- GaInNSb in R3m: PW91 formation enthalpy 0.06 eV atom⁻¹
- GeSi3O8 in C2: DFT-r2SCAN calculated direct band gap 5.506 eV
- In2SbAs in P-4m2: DFT-PBEsol density 5.642 g cm⁻³, mean nearest-neighbour (NN) spacing 2.702 Å, a 4.461 Å, length of lattice vector c 6.304 Å, ⟨d_NN⟩ (Sb site, 4-fold coordination) 2.793 Å
- CsGeI3 (cesium germanium iodide) in R3m, (11-20) in-plane biaxial strain of -1%: optB86b-vdW calculated direct band gap 0.749 eV; vs experimental value: unstrained CsGeI3 (R3m): band gap = 1.6 eV
- TiB12C2 in R-3m: PET-OMAD-S (machine-learned potential) volume 7.6 Å³ per atom
- AlGa2As3 in P-4m2, (110) in-plane biaxial strain of +3%: PET-MAD-S 1.6 (machine-learned potential) energy difference ΔE with respect to the unstrained lattice 12.98 meV atom⁻¹, average in-plane normal stress (+ tensile, − compressive) 2.968 GPa
- LaIr5 in P6/mmm: LAK (remark: doubtful: it includes the strain energy of another functional's geometry) formation enthalpy -0.34 eV atom⁻¹
- LiAgNb2O6 in R3, +2.4% biaxial strain in the (0001) plane: HSE06@PBE calculated electronic band gap 4.54 eV
- Ge2BiGaTe5 in P3m1: rev-vdW-DF2 a 4.218 Å, length of lattice vector c 16.97 Å, density 6.742 g cm⁻³, mean nearest-neighbour (NN) spacing 2.943 Å, shortest center-to-vertex distance in the Ga coordination polyhedron 2.785 Å, longest center-to-vertex distance in the Ga coordination polyhedron 3.104 Å
- cubic barium titanate, (110) in-plane biaxial strain of -3%: DFT-PBEsol volume 12.0 Å³ per atom; vs experimental value: unstrained BaTiO3 (Pm-3m): volume = 12.86 Å³/atom (diffraction)
- Mo2S3Se in P3m1, on the lattice of Nb2S3Se: rev-vdW-DF2 mean nearest-neighbour (NN) spacing 2.471 Å, ⟨d_NN⟩ (Mo site, 6-fold coordination) 2.480 Å
- alpha-gallium, uniaxial strain ε = -2% along [010]: DFT-PBEsol (remark: without LO-TO splitting) highest Γ-point phonon frequency 237 cm⁻¹; vs experimental value: unstrained Ga (Cmce): highest zone-centre phonon = 246 cm⁻¹ (Raman scattering)
- MoHfCN in P-6: DFT-r2SCAN a 5.296 Å, length of lattice vector c 5.868 Å, density 10.50 g cm⁻³, mean nearest-neighbour (NN) spacing 2.097 Å, shortest center-to-vertex distance in the N coordination polyhedron 2.112 Å, longest center-to-vertex distance in the N coordination polyhedron 2.209 Å
- Bi2FeAlO6 in R3: DFT-r2SCAN (remark: not the ground state; doubtful: it includes the strain energy of another functional's geometry) formation enthalpy -1.90 eV atom⁻¹
- Ba2FeTaO6 in P4/mmm, spins ferromagnetic: DFT-PBE formation enthalpy -2.55 eV atom⁻¹
- AlSb in F-43m: DFT-PBEsol Poisson's ratio (Hill) 0.271, empirical Vickers hardness estimate 4.392 GPa, polycrystalline longitudinal sound velocity 4.683 km/s, aggregate shear-wave velocity V_S 2.623 km/s, Θ_D (elastic) 282.2 K; vs experimental value: Poisson's ratio = 0.268 (isotropic average of measured elastic constants), Knoop hardness = 4 GPa, longitudinal speed of sound = 4.85 km/s (298 K), transverse speed of sound = 2.84 km/s, Debye temperature = 292 K (zincblende, 300 K)
- ZrO2 in Pca21: LAK volume 11.7 Å³ per atom; vs experimental value: volume = 11.28 Å³/atom (diffraction)
- Al3InN4 in P3m1, under 5 GPa: DFT-PBEsol volume 11.3 Å³ per atom
- Mn3O2F4 in Pmn21: DFT-PBE a 9.646 Å, length of lattice vector b 4.735 Å, length of lattice vector c 4.668 Å, density 4.249 g cm⁻³, mean nearest-neighbour (NN) spacing 1.976 Å
- InGaSe2 in P63mc: PBE+D3(BJ) formation enthalpy -0.49 eV atom⁻¹
- BiTi3 in P63/mmc, (0001) in-plane biaxial strain of +2%: DFT-PBE strain perpendicular to the (0001) plane -1.682 %
- Zn2MgO3 in I-4m2, ε_biax = +2.4% in the (001) plane, all other strains zero: rigid-ion Morse (force field) energy difference ΔE with respect to the unstrained lattice 11.53 meV atom⁻¹, average in-plane normal stress (+ tensile, − compressive) 6.155 GPa
- Mo2VLa in P2/m: DFT-PBE (remark: doubtful: it includes the strain energy of another functional's geometry) formation enthalpy 0.51 eV atom⁻¹
- VMnNaF6 in P42nm, (001) in-plane biaxial strain of +1%: DFT-r2SCAN a 4.896 Å, length of lattice vector c 9.628 Å, density 3.494 g cm⁻³, mean nearest-neighbour (NN) spacing 1.999 Å, shortest center-to-vertex distance in the F coordination polyhedron 1.939 Å, longest center-to-vertex distance in the F coordination polyhedron 2.514 Å
- NiCoCaP2 in I-4m2, with the lattice vectors of CaCoNiAs2: AM05 density of states within about 0.2 eV of the Fermi energy 0.853 states/eV per atom
- Cu3InO2 in R-3m: DFT-PBEsol (remark: without LO-TO splitting) highest Γ-point phonon frequency 610 cm⁻¹
- Pb4SSe2Te in Pmm2: WC min. optical phonon freq. at Γ (imag. as negative) -31.02 cm⁻¹
- Mn3GaN (manganese gallium nitride) in Pm-3m, [110], [001] shear strain component = +3.6%: DFT-PBE mean nearest-neighbour (NN) spacing 2.036 Å, shortest center-to-vertex distance in the Mn coordination polyhedron 1.886 Å, longest center-to-vertex distance in the Mn coordination polyhedron 1.887 Å
- InB2N3 in Cmcm, under 4 GPa: rev-vdW-DF2 (remark: doubtful) hole effective mass (harmonic mean over directions) 0.903 m_0
- Nb2TiCN2 in I4mm, [001], [100] shear strain component = +6.75%: TPSS density of states within about 0.2 eV of the Fermi energy 0.412 states/eV per atom
- calcio-olivine (dicalcium silicate), ε_biax = +2.4% in the (010) plane, all other strains zero: DFT-PBEsol energy difference ΔE with respect to the unstrained lattice 9.645 meV atom⁻¹, average in-plane normal stress (+ tensile, − compressive) 4.839 GPa
- Au3RbSe2 in P-3m1: DFT-PBE volume 32.1 Å³ per atom; vs experimental value: volume = 28.17 Å³/atom (diffraction)